{"compound": "Sr2ZrVO6", "space_group": "P4/mmm", "system": "biaxially strained by +3% in the (001) plane", "method": "WC", "remark": "doubtful: it includes the strain energy of another functional's geometry", "strain energy per atom [meV per atom]": 42.40}
{"compound": "Sn3Si5", "space_group": "Cm", "system": "-3.6% axial strain along [100] at fixed cross-section", "method": "LDA", "uniaxial stress (tension positive) [GPa]": -5.308}
{"compound": "AgAuCu2Sn4", "space_group": "P3m1", "method": "SevenNet-l3i5 (machine-learned potential)", "enthalpy of formation [eV atom⁻¹]": -0.05}
{"compound": "CSiO4", "space_group": "P21", "method": "SCAN", "hole effective mass (harmonic mean over directions) [m₀]": 2.551}
{"compound": "NiCu5", "space_group": "C2/m", "system": "biaxially strained by -1.5% in the (001) plane", "method": "PET-OMat-S (machine-learned potential)", "cell volume per atom [Å3/atom]": 11.3}
{"compound": "Pt2PdNiSi4", "space_group": "Pm", "system": "-1% [001] uniaxial strain", "method": "PET-OMat-S (machine-learned potential)", "cell volume per atom [Å3/atom]": 14.5}
{"compound": "NiSi", "space_group": "Pmmn", "system": "+3.6% biaxial strain in the (010) plane", "method": "PBEsol", "longest center-to-vertex distance in the Ni coordination polyhedron [Å]": 2.430, "ε_⊥ (normal to the (010) plane) [%]": -5.174}
{"compound": "akimotoite (magnesium metasilicate)", "space_group": "R-3", "method": "r2SCAN+rVV10", "cell volume per atom [Å3/atom]": 8.7, "experiment": "volume = 8.75 Å³/atom (diffraction)"}
{"compound": "Cs6OCl4", "space_group": "R-3c", "system": "constrained to the Cs6OBr4 lattice", "method": "PBEsol", "remark": "doubtful", "hole effective mass (harmonic mean over directions) [m₀]": 5.960}
{"compound": "rock-salt hafnium carbide", "space_group": "Fm-3m", "system": "-3% axial strain along [001] at fixed cross-section", "method": "PBEsol", "lowest zone-center optical phonon frequency (negative if imaginary) [1/cm]": 441.6}
{"compound": "MgLa2GeO6", "space_group": "P4/mmm", "method": "revPBE", "calculated energy band gap [eV]": 3.09}
{"compound": "Li2SnCSiO7", "space_group": "P21/m", "method": "PBEsol", "electron effective mass [m₀]": 0.61}
{"compound": "WMoO6", "space_group": "P4cc", "system": "biaxially strained by -2.25% in the (001) plane", "method": "PBEsol", "remark": "doubtful", "electron effective mass [m₀]": 0.26}
{"compound": "Ge3Si3N8", "space_group": "Pm", "method": "LDA", "enthalpy of formation [eV atom⁻¹]": -1.02}
{"compound": "Ba2FeSnO6", "space_group": "P4/mmm", "system": "-1.5% [001] uniaxial strain", "method": "PBEsol", "cell volume per atom [Å3/atom]": 13.0}
{"compound": "wurtzite InP", "space_group": "P63mc", "method": "mBJ", "electron effective mass [m₀]": 0.13, "experiment": "InP (P63mc): electron mass = 0.078 m_e (nanostructure, along c, magneto-photoluminescence up to 29 T)"}